With DFT (PBE), we obtain for titanium(IV) oxide (space group Pnma) (+1.5% equibiaxial strain in (001)) an atomic volume of 17.1 Å³ per atom. Experiment gives unstrained TiO2 (P42/mnm) a volume of 10.40 Å³/atom (diffraction).